Calculated properties

Within PBE, the (001) surface plane of pyrite-type PtSb2 [#205] (9.8 Å film) is found to have a surface energy of 0.7 J/m².

Within MS2, the (110) surface of CuZr2 [I4/mmm] (9.0 Å film) is found to have a calculated band gap of 0.0 eV. In experiments on bulk CuZr2 (I4/mmm), the band gap is 0 eV (a metal, no gap).

NbTa2C3 [#164] was studied in PET-OMat-S (machine-learned potential), where its elastic constant C44 equals 210.7 GPa, its Poisson's ratio (Hill average) equals 0.260, its longitudinal speed of sound in a polycrystal equals 6.681 km/s, its transverse speed of sound in a polycrystal equals 3.807 km/s and its elastic Debye temperature equals 561.4 K.

Within PBE, ilmenite NaSbO3 [R-3] is found to have a volume of 14 Å³ per atom. As measured, it has a volume of 12.92 Å³/atom (diffraction).

Within HSE06, As_{S} (next to 4 Cd) in HgCd5S5Se [#157] (6.67% As) is found to have a net spin moment of the cell of 1 μB and a largest spin moment on one atom of 0.264 μB.

Rb2SeBr3Cl3 [#166] was studied in r2SCAN+D3(BJ) (remark: doubtful), where its mean electron mass equals 0.46 electron masses.

Within PBE, the (11-20) surface plane of InAlAsBi [#160] (11.2 Å film) is found to have an ionization potential of 4.6 eV.

Within PBEsol, the (110) surface of HfTiN2 [P4/mmm] (6.5 Å film) is found to have a density of states within about 0.2 eV of the Fermi level of 0.427 states/eV per atom.

SnGeSi2O8 [Imm2] was studied in rigid-ion Morse (force field), where its volume equals 10 Å³ per atom.

An isolated sheet of MoWSSe3 [#8] (1 layer) was studied in HSE06, where its calculated smallest direct gap equals 2.094 eV.

An isolated sheet of PtS2 [#164] (3 layers) was studied in PET-OMat-S+D3(BJ) (machine-learned potential), where its cleavage energy equals 0.6 J/m².

Within r2SCAN, the (010) surface plane of Cd4BeSe2Te3 [#8] (8.6 Å film) is found to have an ionization potential of 5.8 eV.

VNbN2 [#25] was studied in r2SCAN, where its density of states within about 0.4 eV of the Fermi level equals 0.145 states/eV per atom.

Within SevenNet-0 (machine-learned potential), NbLa3O7 [#63] is found to have an energy of formation of -3.3 eV per atom.

monoclinic ZrO2 [P21/c] was studied in vdW-DF-cx (remark: doubtful: it includes the strain energy of another functional's geometry), where its energy of formation equals -3.7 eV per atom. In the lab, it shows a formation enthalpy of -1100.6 kJ/mol (monoclinic, 298 K).

An isolated sheet of Ge2PBr [#31] (1 layer) was studied in vdW-DF-cx, where its electron affinity equals 4.2 eV.

Within HSE06+D3(BJ)-ATM, VTiW2O8 [#71] (remark: not the ground state) is found to have a largest spin moment on one atom of 1.511 μB.

Within LDA (VWN), La2PI2 [P-3m1] is found to have a density of states within about 0.2 eV of the Fermi level of 0.366 states/eV per atom.

The (100) surface plane of Cu3KS2 [#12] (13.2 Å film) was studied in BLYP (remark: doubtful: it includes the strain energy of another functional's geometry), where its surface energy equals 0.4 J/m².

Within PBEsol, the (001) surface plane of wolframite WNiO4 (4.9 Å film) (remark: not the ground state) is found to have an ionization potential of 6.4 eV.

Within SevenNet-l3i5 (machine-learned potential), the (11-20) surface of RuIr [R-3m] (4.0 Å film) is found to have a surface energy of 3.0 J/m².

Sb_{Te} (site 3 of 4) in MoWSe2Te2 [#156] (1 in 12) was studied in rev-vdW-DF2, where its lattice constant a equals 3.414 Å, its lattice constant c equals 27.08 Å, its mean distance from the doped site to its 3 nearest neighbours equals 2.790 Å and its change in volume per atom equals -0.427 %.

Within WC, a (110) film of NiAl (about 10 Å thick) is found to have a density of states within about 0.2 eV of the Fermi level of 0.496 states/eV per atom.

Ga3Al3P2N4 [Cm] was studied in rSCAN, where its calculated widest gap near the Fermi level equals 2.916 eV and its calculated gap between filled and empty levels equals 2.916 eV.

A sheet of NbSTe [R3m] (2 layers) was studied in PBE+D3(BJ), where its cleavage energy equals 0.6 J/m².

Within PBE, SnSi3O8 [#5] is found to have a calculated band gap of 3.6 eV.

Within r2SCAN, V_{P}^0 (site 4 of 6) in NbTaP2 [#8] (36-atom cell) is found to have a mean outward shift of the defect site's first shell of neighbours of 0.016 Å and a largest shift of a host atom of 0.053 Å.

The (10-10) surface plane of Hf2CN [#164] (11.0 Å film) was studied in LDA, where its work function equals 3.0 eV.

Si substituting for Ge (next to 1 Al, 4 In and 4 Mn) in InMn2AlGe2 [P4mm] (25% Si) was studied in MS2, where its density of states within about 0.4 eV of the Fermi level equals 0.287 states/eV per atom, its spin polarisation near the Fermi level equals -8.78 %, its net spin moment of the cell equals 7.519 μB and its largest spin moment on one atom equals 1.904 μB.

Within r2SCAN, ScInAl2O6 [R3] is found to have an energy of formation of -3.0 eV per atom.

Ta_{Ti} in FeB-type TiSi [#62] (25% Ta) was studied in PBE+SOC, where its density of states within about 0.4 eV of the Fermi level equals 0.453 states/eV per atom.

V_{Sb}^0 (site 7 of 7) in Zr4GeSb7 [#6] (24-atom cell, from the pure elements) was studied in PBEsol, where its defect formation energy equals 1.4 eV.